DFT results

Calculations on the (110) surface of Rh4Pt5 (I4/mmm) (11.6 Å film) with HSE06 yield a calculated band gap of 0.00 eV.
With SOGGA, we obtain for a (100)-oriented ScZrSi surface (#129) (thickness t = 8.0 Å) a calculated band gap of 0.00 eV.
With PBEsol, we obtain for the (001) surface of pentamagnesium digallide (Mg5Ga2) (#15) (thickness t = 9.1 Å) a calculated band gap of 0.00 eV.
Calculations on a (100) film of VTaC2 (about 13 Å thick, with W for the outermost V) with TM yield a calculated band gap of 0.00 eV.
With r2SCAN+SOC, we obtain for the (110) surface of Ti2RuAu (P4/mmm) (8.6 Å film) a calculated band gap of 0.00 eV.
Calculations on a (101)-oriented CaLa2Cu2O6 surface (#139) (thickness t = 3.7 Å) with r2SCAN yield a calculated band gap of 0.00 eV.
Calculations on Co2Pt4Ni3 (#12) with r2SCAN yield a calculated band gap of 0.00 eV.
With HSE06, we obtain for a thin (0001)-oriented layer of YbAl2Ge2 (approx. thickness 14 Å, In instead of the outermost Al) a calculated band gap of 0.00 eV.
Calculations on FeCo4Pd3B8 (#1) with HISS yield a calculated band gap of 0.00 eV.
Calculations on Zr3O2 (#167) with SCAN yield a calculated band gap of 0.00 eV.
With PBEsol, we obtain for the (010) surface of In4AlP2As3 (Cm) (4.2 Å film) a calculated band gap of 1.66 eV.
With HISS, we obtain for a (001)-oriented AgAl surface (#227) (thickness t = 8.0 Å) a calculated band gap of 0.00 eV.
Calculations on the (100) surface of SrScPt2Zn (I-4m2) (6.3 Å film) with r2SCAN yield a calculated band gap of 0.00 eV.
With HSE06, we obtain for a thin (10-11)-oriented layer of Au3SnBi3 (thickness: approx. 14 Å, indexing: ordered cell) a calculated band gap of 0.00 eV.
With HSE06, we obtain for a thin (001)-oriented layer of Ni8Ga2Sb (ca. 11 Å thick, in the ordered crystal's own setting, outermost Ni sites occupied by Co) a calculated band gap of 0.00 eV.
Calculations on a two-dimensional (2D) nanosheet of platinum(IV) selenide (PtSe2) (#166) (5L) with HSE12s yield a calculated band gap of 0.65 eV. When PtSe2 (1T trilayer, P-3m1) is measured, the band gap is 0.0 eV (few layers, film, 3 layers, 20 K, scanning tunneling spectroscopy).